DFT results

At the GGA-PBEsol level, zinc-blende cadmium telluride [F-43m, #216] (remark: without LO-TO splitting) shows a highest Γ-point phonon frequency of 142 1/cm. Experimentally, it has a highest zone-centre phonon of 141 cm⁻¹ (Raman scattering). At the GGA-PBE level, tetragonal Cd1 O2 Sn1 [P4mm, #99] shows a calculated direct band gap of 1.115 eV. According to GGA-PBEsol, GeSi2C3 [P63mc] (on the lattice of SnSi2C3) has a C33 of 366.7 GPa, a C44 of 130.9 GPa, a Poisson's ratio (Hill) of 0.079, a longitudinal wave speed c_L in a polycrystal of 9.335 km/s, a polycrystalline shear wave velocity of 6.311 km/s and a Debye temperature from elastic constants of 892.5 K. According to MACE-MPA-0 (machine-learned potential), hexagonal La2 Li1 Tl2 Zn1 [P-6m2, #187] has a shear modulus (VRH average) of 23.37 GPa, a VRH Young's modulus of 58.05 GPa, a C11 of 82.75 GPa, a C12 of 29.14 GPa, a C13 of 23.35 GPa and a C33 of 41.63 GPa. According to r²SCAN, InAl5P6 [P31m] has a formation energy of -0.68 eV per atom. At the GFN1-xTB (tight binding) level, a 2D slab of tungsten disulfide (uniaxially strained in-plane by +0.75%, normal to a shortest lattice vector) shows a strain energy of 0.808 meV atom⁻¹ and a uniaxial stress (tension positive) of 1.041 N/m. At the SevenNet-l3i5+D3(BJ) (machine-learned potential) level, monoclinic Mg1 S4 Zn3 [Pm, #6] (Pm ordered phase, 33% dissimilar pairs) shows a ΔE relative to the Pmn21 configuration of 1.377 meV atom⁻¹. According to GGA-PBE, orthorhombic In3 N4 Y1 [Cmmm, #65] ((100) biaxial strain, ε = -1.5%) has a longest N–neighbour distance in the first coordination sphere of 2.386 angstrom and an ε_⊥ (normal to the (100) plane) of 1.054 %. According to PET-OMAD-S+D3(BJ) (machine-learned potential), monoclinic Hf1 Pt1 Se4 [P2/m, #10] has a formation energy of -0.75 eV per atom. At the PBE+D3(BJ) level, trigonal Hf3 S2 Se3 Te1 [P3m1, #156] shows a formation energy of -1.36 eV per atom. According to GW (G₀W₀@LDA), orthorhombic lead(II) oxide [Pmn21, #31] (same cell size and shape as SnO) has a calculated E_g of 2.39 eV. Experimentally, unstrained PbO (α-PbO litharge, tetragonal, P4/nmm) has a band gap of 1.92 eV. According to r²SCAN, rhombohedral Ge2 Ta1 W1 [R-3m, #166] (remark: doubtful: it includes the strain energy of another functional's geometry) has a formation energy of 0.51 eV per atom. According to r²SCAN, RbK2VO3 [P213] has a highest spin magnetic moment among all atomic sites of 0.000 μ_B. According to GGA-PBE, tetragonal O6 Pb2 Sb1 Sc1 [P4/mmm, #123] has a Debye temperature from elastic constants of 426.3 K. According to AM05, 2H-silicon carbide has a calculated direct band gap of 3.871 eV. Measurements on SiC (3C, F-43m) find a smallest direct gap of 6.0 eV (298 K). According to HSE, a 2D slab of Bi2 Cl2 I1 P1 has a calculated E_g of 1.90 eV. At the PET-OMat-S (machine-learned potential) level, NaCaAsO4 [Pnma] (+3% biaxial strain in the (001) plane) shows an average volume per atom of 15.4 Å³ per atom. Measurements on unstrained NaCaAsO4 (Pnma) find a volume of 14.32 Å³/atom (173 K, diffraction). According to LDA, tetragonal tellurium dibromide [P42/mnm, #136] has a hole eff. mass (directional harmonic avg.) of 0.664 mₑ. According to SevenNet-0 (machine-learned potential), rhombohedral Ge3 N8 Si3 [R-3m, #166] has an average volume per atom of 9.4 Å³ per atom. At the GGA-PBE level, BiSbN2Cl2 [Cmmm] (remark: doubtful) shows a density of electronic states g(E) within roughly 0.2 eV on either side of the Fermi level of 0.280 states/eV per atom. At the GGA-PBEsol level, rhombohedral Al2 Ga1 In1 Sb4 [R3m, #160] shows a formation energy of -0.09 eV per atom. According to GGA-PBE, Li3PS2Se2 [P-421m] (Cmm2 order with 29% unlike pairs) (remark: doubtful: the cells may differ in a second way, such as a distortion that only some of them made, so their differences needn't come from the stated change) has a calculated E_g of 2.00 eV. At the WC level, trigonal B1 Ga1 N1 P1 [P3m1, #156] (remark: without LO-TO splitting) shows a highest Γ-point phonon frequency of 906 1/cm. At the GGA-PBEsol level, Ge2SiC [Pmm2] (at 7.5 GPa) shows a density of electronic states g(E) within roughly 0.4 eV on either side of the Fermi level of 0.143 states/eV per atom. According to r²SCAN, monoclinic Cd2 S1 Te1 [Cm, #8] has an a-axis length of 7.624 angstrom, a unit cell dimension b of 13.14 angstrom, a unit-cell parameter c of 7.180 angstrom, a mass density of 5.323 g cm⁻³, a mean NN distance of 2.622 angstrom and a β angle of the conventional unit cell of 90.02 °. According to MACE-MPA-0 (machine-learned potential), cubic Co1 P1 Zr1 [F-43m, #216] has a lowest zone-center optical phonon frequency (negative if imaginary) of 245.3 1/cm. According to GGA-PBEsol, monoclinic Nb1 O5 Ta1 [P21/m, #11] ([100], [010] shear strain component = +2.25%) has a conduction-band effective mass of 0.56 mₑ. At the MACE-MPA-0 (machine-learned potential) level, cubic Ag1 Te3 [Im-3m, #229] (+0.75% [111] uniaxial strain) shows a strain energy of 0.161 meV atom⁻¹ and an axial stress under uniaxial loading (tensile positive) of 0.238 GPa. At the GLLB-SC level, tetragonal Br2 Cs1 F1 Pb1 [P4/mmm, #123] (-2.25% [110] uniaxial strain) shows a hole eff. mass (directional harmonic avg.) of 0.217 mₑ. According to GGA-PBEsol, La2RuScO6 [P4/mmm] (at 3 GPa) has an average volume per atom of 12.3 Å³ per atom. According to GGA-PBEsol, trigonal Mg1 O4 Zn3 [P3m1, #156] (+2% [0001] uniaxial strain) has an a-axis length of 3.231 angstrom, a unit-cell parameter c of 10.57 angstrom, a mass density of 4.942 g cm⁻³, a mean NN distance of 1.977 angstrom, a minimum first-shell coordination distance d_min of O of 1.964 angstrom and a longest O–neighbour distance in the first coordination sphere of 1.993 angstrom. At the PET-OMat-S (machine-learned potential) level, tetragonal Co1 Fe2 Pd1 [P4/mmm, #123] ((001) biaxial strain, ε = -4.5%) shows a lowest zone-center optical phonon frequency (negative if imaginary) of 108.5 1/cm.